We ran PET-MAD-S 1.6 (machine-learned potential) on ZrCd<sub>6</sub> [Fm-3m] and found that its Poisson's ratio ν<sub>H</sub> in the Hill approximation is 0.361, its longitudinal acoustic velocity (polycrystalline average) is 3.074 km/s, its transverse acoustic velocity v<sub>T</sub> in polycrystalline form is 1.433 km/s and its Debye temperature (elastic) is 166.5 K.
We ran PET-OMat-S (machine-learned potential) on TiRhNi4 [F-43m] and found that its Poisson's ratio ν<sub>H</sub> in the Hill approximation is 0.295, its longitudinal acoustic velocity (polycrystalline average) is 6.057 km/s, its transverse acoustic velocity v<sub>T</sub> in polycrystalline form is 3.267 km/s and its Debye temperature (elastic) is 473.0 K.
When LiRuNiGa [F-43m] is calculated with SevenNet-l3i5 (machine-learned potential), the Poisson's ratio ν<sub>H</sub> in the Hill approximation is 0.384, the longitudinal acoustic velocity (polycrystalline average) is 5.356 km/s, the transverse acoustic velocity v<sub>T</sub> in polycrystalline form is 2.325 km/s and the Debye temperature (elastic) is 336.0 K.
We ran r²SCAN on Co<sub>4</sub>Fe<sub>2</sub>AlGa [P4/mmm] (1/1 SL) and found that its Poisson's ratio ν<sub>H</sub> in the Hill approximation is 0.264, its longitudinal acoustic velocity (polycrystalline average) is 6.574 km/s, its transverse acoustic velocity v<sub>T</sub> in polycrystalline form is 3.723 km/s and its Debye temperature (elastic) is 548.2 K.
When HfCr2 [Fd-3m] is calculated with GGA-PBEsol, the Poisson's ratio ν<sub>H</sub> in the Hill approximation is 0.344, the longitudinal acoustic velocity (polycrystalline average) is 5.252 km/s, the transverse acoustic velocity v<sub>T</sub> in polycrystalline form is 2.560 km/s and the Debye temperature (elastic) is 352.6 K.
When C15 ScAl2 [Fd-3m] is calculated with r²SCAN, the Poisson's ratio ν<sub>H</sub> in the Hill approximation is 0.178, the longitudinal acoustic velocity (polycrystalline average) is 8.099 km/s, the transverse acoustic velocity v<sub>T</sub> in polycrystalline form is 5.071 km/s and the Debye temperature (elastic) is 634.8 K.
We ran GGA-PBEsol on MgAgAs-type YbPdSb and found that its Poisson's ratio ν<sub>H</sub> in the Hill approximation is 0.318, its longitudinal acoustic velocity (polycrystalline average) is 3.714 km/s, its transverse acoustic velocity v<sub>T</sub> in polycrystalline form is 1.919 km/s and its Debye temperature (elastic) is 224.9 K.
When rock-salt SrO is calculated with AM05, the Poisson's ratio ν<sub>H</sub> in the Hill approximation is 0.226, the longitudinal acoustic velocity (polycrystalline average) is 5.900 km/s, the transverse acoustic velocity v<sub>T</sub> in polycrystalline form is 3.512 km/s and the Debye temperature (elastic) is 449.6 K. Experiment gives it a Poisson's ratio of 0.212 (300 K, Hill average of single-crystal elastic constants), a longitudinal speed of sound of 5.771 km/s (rock salt, single crystal, 298 K, Hill average from single-crystal constants, ultrasonic pulse), a transverse speed of sound of 3.43 km/s (rock salt, single crystal, 300 K, Hill average from single-crystal constants, ultrasonic pulse) and a Debye temperature of 438.1 K (rock salt, 298 K, from elastic constants, Hill average of single-crystal elastic constants, ultrasonic pulse).
When TaNi<sub>2</sub>Al [Fm-3m] is calculated with GGA-PBEsol, the Poisson's ratio ν<sub>H</sub> in the Hill approximation is 0.369, the longitudinal acoustic velocity (polycrystalline average) is 5.280 km/s, the transverse acoustic velocity v<sub>T</sub> in polycrystalline form is 2.404 km/s and the Debye temperature (elastic) is 343.4 K. Experiment gives TaNi2Al (Fm-3m) a Debye temperature of 299 K (calorimetric, low-temperature specific heat).
We ran GGA-PBEsol on MnRhZn2 [P4/mmm] and found that its Poisson's ratio ν<sub>H</sub> in the Hill approximation is 0.335, its longitudinal acoustic velocity (polycrystalline average) is 5.025 km/s, its transverse acoustic velocity v<sub>T</sub> in polycrystalline form is 2.505 km/s and its Debye temperature (elastic) is 353.2 K.
When TiCr2 [Fd-3m] is calculated with HSE, the Poisson's ratio ν<sub>H</sub> in the Hill approximation is 0.338, the longitudinal acoustic velocity (polycrystalline average) is 7.264 km/s, the transverse acoustic velocity v<sub>T</sub> in polycrystalline form is 3.591 km/s and the Debye temperature (elastic) is 510.8 K.
When LiLuPdSi [F-43m] is calculated with SevenNet-0 (machine-learned potential), the Poisson's ratio ν<sub>H</sub> in the Hill approximation is 0.449, the longitudinal acoustic velocity (polycrystalline average) is 3.522 km/s, the transverse acoustic velocity v<sub>T</sub> in polycrystalline form is 1.072 km/s and the Debye temperature (elastic) is 144.0 K.
When GdIr3C [Pm-3m] is calculated with PET-OMat-S (machine-learned potential), the Poisson's ratio ν<sub>H</sub> in the Hill approximation is 0.353, the longitudinal acoustic velocity (polycrystalline average) is 4.473 km/s, the transverse acoustic velocity v<sub>T</sub> in polycrystalline form is 2.131 km/s and the Debye temperature (elastic) is 289.2 K.
When VFe<sub>2</sub>Si [F-43m] is calculated with SevenNet-0 (machine-learned potential), the Poisson's ratio ν<sub>H</sub> in the Hill approximation is 0.438.
When cubic TaC is calculated with r²SCAN, the Poisson's ratio ν<sub>H</sub> in the Hill approximation is 0.223, the longitudinal acoustic velocity (polycrystalline average) is 6.711 km/s, the transverse acoustic velocity v<sub>T</sub> in polycrystalline form is 4.006 km/s and the Debye temperature (elastic) is 591.7 K. In experiments on it, the Poisson's ratio is 0.24 (298 K) and the Debye temperature is 489 K (calorimetric, computed per mole of metal atoms only, low-temperature specific heat).
When Ca3MgN [Pm-3m] is calculated with HSE, the Poisson's ratio ν<sub>H</sub> in the Hill approximation is 0.211, the longitudinal acoustic velocity (polycrystalline average) is 6.460 km/s, the transverse acoustic velocity v<sub>T</sub> in polycrystalline form is 3.911 km/s and the Debye temperature (elastic) is 439.5 K.
When CdAlPd<sub>2</sub> [Fm-3m] is calculated with PET-MAD-S 1.6 (machine-learned potential), the Poisson's ratio ν<sub>H</sub> in the Hill approximation is 0.416, the longitudinal acoustic velocity (polycrystalline average) is 4.286 km/s, the transverse acoustic velocity v<sub>T</sub> in polycrystalline form is 1.622 km/s and the Debye temperature (elastic) is 218.9 K.
We ran DFT-LDA on Mo and found that its Poisson's ratio ν<sub>H</sub> in the Hill approximation is 0.304, its longitudinal acoustic velocity (polycrystalline average) is 6.616 km/s, its transverse acoustic velocity v<sub>T</sub> in polycrystalline form is 3.513 km/s and its Debye temperature (elastic) is 473.9 K. Experiment gives it a Poisson's ratio of 0.293 (fiber), a longitudinal speed of sound of 6.25 km/s (polycrystal, 295 K), a transverse speed of sound of 3.35 km/s (polycrystal, 295 K) and a Debye temperature of 377 K (b.c.c., 298 K).
When ZrTaV<sub>4</sub> [Pmma] (2/2 SL) is calculated with HSE, the Poisson's ratio ν<sub>H</sub> in the Hill approximation is 0.393, the longitudinal acoustic velocity (polycrystalline average) is 5.216 km/s, the transverse acoustic velocity v<sub>T</sub> in polycrystalline form is 2.194 km/s and the Debye temperature (elastic) is 295.9 K.
We ran GGA-PBEsol on Pt<sub>4</sub>CoNi [P4/nmm] (2/2 SL) and found that its Poisson's ratio ν<sub>H</sub> in the Hill approximation is 0.323, its longitudinal acoustic velocity (polycrystalline average) is 4.708 km/s, its transverse acoustic velocity v<sub>T</sub> in polycrystalline form is 2.407 km/s and its Debye temperature (elastic) is 336.1 K.
We ran SevenNet-0 (machine-learned potential) on Nb<sub>3</sub>Co [Pm-3n] and found that its Poisson's ratio ν<sub>H</sub> in the Hill approximation is 0.387, its longitudinal acoustic velocity (polycrystalline average) is 5.594 km/s, its transverse acoustic velocity v<sub>T</sub> in polycrystalline form is 2.403 km/s and its Debye temperature (elastic) is 318.4 K.
When LiIr<sub>2</sub>Si [Fm-3m] is calculated with GGA-PBEsol, the Poisson's ratio ν<sub>H</sub> in the Hill approximation is 0.268, the longitudinal acoustic velocity (polycrystalline average) is 5.477 km/s, the transverse acoustic velocity v<sub>T</sub> in polycrystalline form is 3.086 km/s and the Debye temperature (elastic) is 447.4 K.
We ran PET-MAD-S 1.6 (machine-learned potential) on NaSrZnBi [F-43m] and found that its Poisson's ratio ν<sub>H</sub> in the Hill approximation is 0.335, its longitudinal acoustic velocity (polycrystalline average) is 2.709 km/s, its transverse acoustic velocity v<sub>T</sub> in polycrystalline form is 1.350 km/s and its Debye temperature (elastic) is 145.2 K.
When Mo<sub>6</sub>RhGa [Pm-3] is calculated with PET-OMat-S (machine-learned potential), the Poisson's ratio ν<sub>H</sub> in the Hill approximation is 0.329, the longitudinal acoustic velocity (polycrystalline average) is 5.813 km/s, the transverse acoustic velocity v<sub>T</sub> in polycrystalline form is 2.934 km/s and the Debye temperature (elastic) is 394.1 K.